Task: estimate the optB86b-vdW result for α-titanium aluminum carbide 312 (remark: the same as without the splitting, since it is a metal in optB86b-vdW).
Answer: highest Γ-point phonon frequency including LO-TO splitting 665 cm^-1

Q: What does r2SCAN+D3 give for CuAg3S2 [#141]?
A: The calculated bandgap energy is 0.27 eV.
In experiments on it, the band gap is 1.05 eV (tetragonal, 298 K, direct, approximate value).

Q: What does r2SCAN+rVV10 give for orthorhombic strontium plumbate [#62]?
A: The cohesive energy per atom is 4.72 eV/atom.

Q: What does AM05 give for β-lead difluoride?
A: The transverse optical phonon frequency at the Γ point is 96.7 cm^-1.
When it is measured, the zone-centre TO phonon is 103 cm⁻¹ (fluorite, single crystal, infrared).

Q: What does B3LYP give for GaTiCo2 [#225]?
A: The V/N is 13.0 A^3/atom.
When it is measured, the volume is 12.47 Å³/atom (diffraction).

Task: estimate the BEEF-vdW result for IrS2 (iridium(IV) sulfide) [#62].
Answer: calculated minimum direct band gap 0.63 eV
Measurements on it find an optical gap of 0.9 eV (orthorhombic, polycrystal, p-type).

Task: estimate the HSE06 hybrid DFT result for MnP-type platinum monogermanide.
Answer: cell length a 5.793 Å, b lattice parameter 3.668 Å and unit-cell parameter c 6.124 Å
When it is measured, a = 5.719, b = 3.697, c = 6.084 Å (diffraction, on the paper's own axes).

Q: What does r2SCAN meta-GGA give for Ba3P3O10Cl [#29]?
A: The cell length a is 14.310 Å, the b lattice parameter is 5.626 Å and the unit-cell parameter c is 14.233 Å.
In the lab, it shows a = 14.277, b = 5.597, c = 14.159 Å (293 K, diffraction, on the paper's own axes).

Task: estimate the revPBE+D3 result for sellaite (magnesium fluoride) (remark: of the electrons alone, at long wavelengths).
Answer: refractive index 1.41 and birefringence Δn 0.0138
In experiments on it, the refractive index is 1.38 (approximate) and the size of the birefringence is 0.012 (single crystal, at 589.3 nm).

Task: estimate the SCAN result for ThOS (thorium oxysulfide) [#129].
Answer: cell length a 3.970 Å and unit-cell parameter c 6.756 Å
Experimentally, it has a = 3.973, c = 6.733 Å (PbFCl type, single crystal).

Q: What does DD-RSH-CAM with spin-orbit coupling give for beta-NaFeO2-type lithium gallium sulfide (on the r2SCAN structure)?
A: The calculated bandgap energy is 5.11 eV.
Measurements on it find a band gap of 4.15 eV.

Q: What does G0W0 from r2SCAN with spin-orbit coupling give for rutile manganese difluoride (on the r2SCAN+U structure)?
A: The calculated bandgap energy is 6.08 eV.
Measurements on it find a band gap of 9.0 eV (rutile).

Task: estimate the r2SCAN-L result for AlB2-type hafnium diboride [#191].
Answer: V/N 9.9 A^3/atom
Experiment gives it a volume of 9.90 Å³/atom (diffraction).

Q: What does r2SCAN0 give for gamma-Si3N4 [Fd-3m] (on the r2SCAN structure)?
A: The calculated bandgap energy is 5.89 eV.
As measured, it has a band gap of 4.8 eV (cubic spinel, powder, soft X-ray absorption and emission spectroscopy).

Task: estimate the r2SCAN meta-GGA result for calcite-type gallium borate.
Answer: E_f -2.33 eV/atom

Q: What does r2SCAN0 give for B3 beryllium sulphide?
A: The V/N is 14.3 A^3/atom.